compound & symmetry & case & theory & remark & result & experiment \\
\hline
EuO & Fm-3m & - & HSEsol & - & spin moment of Eu 6.75 μB & ordered moment = 6.9 μB (rock salt, for Eu) \\
alpha-Mg$_{2}$SiO$_{4}$ & - & - & r2SCAN+rVV10 & - & cohesive energy 5.96 eV per atom & - \\
Ba$_{3}$Gd$_{2}$P$_{4}$S$_{16}$ & Pbcn, #60 & - & GGA-PBEsol & - & lattice constant a 18.936 Å; lattice constant b 10.214 Å; lattice constant c 12.554 Å & a = 19.127, b = 10.28, c = 12.648 Å (293 K, diffraction, on the paper's own axes) \\
Cs$_{2}$HgSe$_{2}$ & Pbam, #55 & structure from r2SCAN with the rVV10 vdW correction & HSE06 with spin-orbit coupling & - & calculated band gap 2.75 eV & optical gap = 3.0 eV (at an unstated temperature, by diffuse reflectance, on a powder) \\
B2 IrAl & Pm$\bar{3}$m, #221 & - & GGA-PBEsol & - & formation energy -0.93 eV per atom & formation enthalpy = -185 kJ/mol (give or take 0.018, by direct synthesis calorimetry) \\
iodargyrite (AgI) & - & - & RPBE & - & formation energy -0.31 eV per atom & formation enthalpy = -61.8 kJ/mol (iodargyrite, 298 K) \\
inverse spinel MgFe$_{2}$O$_{4}$ & Imma, #74 & - & r2SCAN+D3 & D3 may have made this false; the highest of several in any direction; with HSE06's ε∞ & LO phonon at Γ 751 cm⁻¹ & - \\
Mg$_{7}$Si$_{4}$O$_{14}$(OH)$_{2}$ & C2, #5 & - & r2SCAN meta-GGA & - & cohesive energy 5.63 eV per atom & - \\
AlB2-type VB$_{2}$ & P6/mmm, #191 & - & DFT-LDA & - & lattice constant a 2.958 Å; lattice constant c 2.962 Å & a = 3.001, c = 3.061 Å (AlB2 type) \\
Sr$_{2}$CaWO$_{6}$ & P2$_{1}$/c, #14 & - & HSEsol & - & formation energy -2.93 eV per atom & - \\
B20 PtAl & - & - & r2SCANh & - & formation energy -1.20 eV per atom & formation enthalpy = -199.9 kJ/mol (quoted from the de Boer and Pretorius compilations) \\
rock-salt DyAs & - & - & SCAN & - & lattice constant a 5.775 Å & a = 5.79 Å (NaCl type, 298 K) \\
CdTe & - & - & AM05 & - & elastic constant C33 50.6 GPa; elastic constant C44 20.5 GPa; elastic constant C66 20.5 GPa & C44 = 19.94 GPa (zincblende, 298 K) \\
tetragonal Nb$_{5}$Ge$_{3}$ & - & - & HSEsol & - & volume 16.1 Å³ per atom & - \\
c-BN & - & - & r2SCAN+D4 & - & elastic constant C33 832 GPa; elastic constant C44 474 GPa; elastic constant C66 474 GPa & C44 = 480 GPa (cubic) \\
Ru$_{2}$TiGe & Fm$\bar{3}$m, #225 & - & r2SCAN0 & - & lattice constant a 5.992 Å & a = 6.034 Å (polycrystal, 300 K, powder X-ray diffraction) \\
K$_{3}$GdF$_{6}$ & P2$_{1}$/c, #14 & - & DFT-LDA & without LO-TO splitting & highest zone-center phonon 475 cm⁻¹ & - \\
CaCu5-type LaNi$_{5}$ & - & - & BLYP & - & formation energy -0.34 eV per atom & formation enthalpy = -159.1 kJ/mol (298 K, HCl solution calorimetry) \\
iridarsenite (IrAs2) & P21/c & - & BEEF-vdW & - & lattice constant a 6.163 Å; lattice constant b 6.177 Å; lattice constant c 6.269 Å; cell angle β 112.95 degrees & a = 6.055, b = 6.072, c = 6.159 Å (powder, on the paper's own axes) \\
CuFeS2 & I-42d & on the r2SCAN structure & LC-ωPBE & - & calculated least direct gap 6.29 eV & CuFeS2 (I-42d): smallest direct gap = 0.76 eV (film, spectroscopic ellipsometry) \\
green phase BaDy$_{2}$CuO$_{5}$ & - & - & GGA-PBEsol & - & electronic permittivity 7.18 & - \\
α-Ti$_{2}$O$_{3}$ & - & - & r2SCAN+D4 & - & formation energy -3.22 eV per atom & formation enthalpy = -1520.9 kJ/mol (β, 298 K) \\
beryllonite (NaBePO4) & P21/c & - & revPBE & - & static dielectric constant 7.6 & - \\
ZrSe3 & P21/m & - & r2SCAN0 & - & electronic permittivity 7.27 & - \\
HoMnO3 & P63cm & - & vdW-DF3-opt2 & 4f moments left out & spin moment of Mn 3.02 μB & ordered moment = 3.5 μB (hexagonal, for Mn, 4.2 K) \\
Cs$_{2}$CO$_{3}$ & P2$_{1}$/c, #14 & - & rev-vdW-DF2 & - & volume 20.7 Å³ per atom & volume = 21.21 Å³/atom (diffraction) \\
spinel CuRh$_{2}$S$_{4}$ & Fd$\bar{3}$m, #227 & - & optB86b-vdW & - & volume 16.9 Å³ per atom & volume = 16.76 Å³/atom (diffraction) \\
Re2P & Pnma & - & optB86b-vdW & - & elastic constant C33 512 GPa; elastic constant C44 212 GPa; elastic constant C66 179 GPa & - \\
skutterudite CoP$_{3}$ & - & - & AM05 & - & elastic constant C33 344 GPa; elastic constant C44 117 GPa; elastic constant C66 117 GPa & - \\
La$_{2}$Zr$_{2}$O$_{7}$ pyrochlore & - & - & revTPSS & - & elastic constant C33 271 GPa; elastic constant C44 90.1 GPa; elastic constant C66 90.1 GPa & - \\
Ba$_{2}$SmInTe$_{5}$ & Cmc2$_{1}$, #36 & - & B3LYP & - & formation energy -1.58 eV per atom & - \\
Nb$_{4}$AlC$_{3}$ MAX phase & - & - & optB86b-vdW & - & volume 12.9 Å³ per atom & - \\